compound; space group; system; theory; result; experimental value
tetragonal Si7C; I-42m; -; HSE06; calculated smallest direct gap 0.982 eV; -
Cs3ClBr2; P-3m1; -; DD-r²SCANH; calculated smallest direct gap 7.584 eV; -
Sr2AlNbO6; Fm-3m; +4.5% uniaxial strain along [111]; HSE06; calculated smallest direct gap 4.306 eV; -
rhombohedral K2LiAs; R3m; in the unit cell of K2LiSb; PBEsol; calculated smallest direct gap 0.299 eV; -
tetragonal cadmium aluminum oxide; P-42m; -; HSE06; calculated smallest direct gap 4.181 eV; -
trigonal MgZnSe2; P3m1; -3% strain along the [0001] axis, no transverse cell relaxation; HSE06; calculated smallest direct gap 2.778 eV; -
rhombohedral NaTe; R3m; -; HSE06; calculated smallest direct gap 0.912 eV; -
tetragonal BaAg2S2; I4/mmm; -; HSE06; calculated smallest direct gap 1.997 eV; -
trigonal BaTa2S6; P-31m; -; r2SCAN; calculated smallest direct gap 1.806 eV; -
hexagonal lead monotelluride; P63/mmc; -2.4% (11-20) biaxial strain; LC-ωPBE+SOC; "calculated smallest direct gap 2.968 eV; energy relative to the unstrained cell 8.825 meV/atom; mean in-plane stress, positive in tension -1.696 GPa"; unstrained PbTe (rocksalt, Fm-3m): smallest direct gap = 0.32 eV (300 K, direct)
tetragonal Cd4ZnTe5; I-4m2; -; B1WC; calculated smallest direct gap 1.471 eV; Cd4ZnTe5 (alloy, F-43m): band gap = 1.57 eV (300 K, optical transmission cut-on)
AlGaN2; R3m; +0.8% biaxial strain in the (0001) plane; M06-HF; calculated smallest direct gap 10.43 eV; -
trigonal LiYTe2; P-3m1; -; sX-LDA; calculated smallest direct gap 2.135 eV; -
wurtzite beryllium monoxide; -; external pressure of 6 GPa; AK13; calculated smallest direct gap 9.704 eV; BeO (wurtzite, P63mc) at ambient pressure: band gap = 10.6 eV
trigonal MgBeZn4Te6; P3m1; -; r2SCAN; calculated smallest direct gap 2.032 eV; -
Cs2NaInBr6; Fm-3m; -; WC; calculated smallest direct gap 1.869 eV; -
ilmenite zinc tin trioxide; -; -1.5% (0001) biaxial strain; HSE06; calculated smallest direct gap 3.544 eV; unstrained ZnSnO3 (R-3): band gap = 3.7 eV (powder, optical absorption)
monoclinic K2TlInO4; P2/m; -; TASK; calculated smallest direct gap 2.660 eV; -
orthorhombic Mg3ZnO4; Cmmm; external pressure of 6 GPa; mBJ; calculated smallest direct gap 5.574 eV; -
cubic SrY2Se4; Fd-3m; -; TASK; calculated smallest direct gap 3.575 eV; -
orthorhombic bismuth metasilicate; Cmc21; -; PBEsol; calculated smallest direct gap 2.731 eV; -
monoclinic CaHfSiO5; C2/c; -; PBEsol; calculated smallest direct gap 4.910 eV; -
Zn2GaBiO6; R3; -; QSGW; calculated smallest direct gap 2.797 eV; -
InAlBP3; Cm; on the lattice of InAlBAs3; r2SCAN; calculated smallest direct gap 1.157 eV; -
rhombohedral CaY2SnO6; R3; +4.5% (10-10) biaxial strain; LMBJ; calculated smallest direct gap 5.472 eV; -
orthorhombic ScIn2AlN4; Amm2; -; PBE0; calculated smallest direct gap 3.035 eV; -
tetragonal Ga2SiTe; I-42d; -; HSE06; calculated smallest direct gap 1.580 eV; -
monoclinic Ba2CdB2O6; C2/m; -; HISS; calculated smallest direct gap 6.058 eV; -
Sb4Se3; Pnma; at 1.5 GPa; optB88-vdW; calculated smallest direct gap 0.830 eV; -
trigonal KGeO6I; P312; -1.2% uniaxial strain parallel to [1-100]; HSE06; "calculated smallest direct gap 4.946 eV; energy relative to the unstrained cell 1.086 meV/atom; uniaxial stress, positive in tension -1.932 GPa"; -
tetragonal K2SeCl4; I4/mmm; in the unit cell of K2TeCl4; HSE06; calculated smallest direct gap 3.507 eV; -
TiIrP; F-43m; -; r2SCAN; calculated smallest direct gap 1.758 eV; -